Al7 N8 Y1 (Cm, no. 8) by HSE06 hybrid DFT -> calculated band gap 4.54 eV
Si2 W1 (C2/m, no. 12) by r2SCAN meta-GGA -> volume 14.2 Å³/atom [experiment: Si2 W1 (I4/mmm): volume = 13.48 Å³/atom (diffraction)]
Ba9Sc2Si6O24 (R-3) by r2SCAN meta-GGA -> shear modulus 52 GPa, Young's modulus 132 GPa
K27 Li4 Na1 Si32 (R3, no. 146) by the study of doping limits (r2SCAN, against HSE06's band edges) -> p-type doping limit above the valence-band top 1.13 eV, n-type doping limit below the conduction-band bottom 0.43 eV, lower doping limit 0.43 eV